Computed values

According to PBEsol, Cu2Au7Zn3 (P-62m) has a near-Fermi-level density of states (DOS, window half-width ≈ 0.4 eV) of 0.312 states/eV per atom. At the PBEsol level, neutral interstitial germanium (Geᵢ) in Ge₁₁Si₃ (P1) (42-atom cell, Si-rich) shows a defect formation enthalpy ΔH_f of 3.46 eV. At the PBE level, a (1 1 0)-oriented TiN surface (6.0 Å film) shows a near-Fermi-level density of states (DOS, window half-width ≈ 0.2 eV) of 0.521 states/eV per atom. When SnO2 (rutile, P42/mnm) is measured, the ionisation energy is 8.5 eV. At the HSE06@PBE level, a (1 1 0)-oriented tetragonal rutile SnO₂ surface (10.2 Å film) shows a valence band maximum below the vacuum level of 8.63 eV. According to HSE06@PBE, the (100) surface of SnGeO4 (I-4m2) (3.9 Å film) has an EA of 4.97 eV. At the PBE level, a neutral O vacancy (4-fold site) in Y2Hf2O7 (C2/m) (33-atom cell, from the pure elements) (remark: doubtful: it includes the strain energy of another functional's geometry) shows a defect formation enthalpy ΔH_f of 6.53 eV. According to PBE, a (001)-cut slab of WSi₂ (about 12 Å thick, with As for the outermost Si) has a near-Fermi-level density of states (DOS, window half-width ≈ 0.2 eV) of 0.689 states/eV per atom. Experiment gives In2O3 (Ia-3) an ionisation energy of 8.15 eV. At the PBEsol+D3(BJ) level, the (0001) surface of corundum-type In2O3 (R-3c) (9.8 Å film) shows a valence band maximum below the vacuum level of 6.63 eV. At the PBE level, the (11-20) surface of TiAl (P-6m2) (5.8 Å film) shows an average nearest-neighbor distance ⟨d_NN⟩ of 2.714 angstrom, a geometric slab thickness excluding atomic radii of 4.192 angstrom and a separation of the closest pair of atoms of 2.678 angstrom. According to r2SCAN, a neutral phosphorus vacancy (V_P) in chalcopyrite ZnGeP₂ (I4̄2d) (32-atom cell) has a total spin magnetic moment of the cell of 0.920 μB and a largest local magnetic moment (spin contribution) of 0.121 μB. At the PBE level, a (0 1 0)-oriented ZrNb₂ surface (Fmmm) (14.8 Å film) shows a surface energy per unit area of 1.73 J/m2. As measured, CrTe (P63/mmc) has an ordered moment of 2.45 μB (NiAs type, for Cr). According to HSEsol, NiAs-type CrTe (P63/mmc) has a largest local magnetic moment (spin contribution) of 4.001 μB.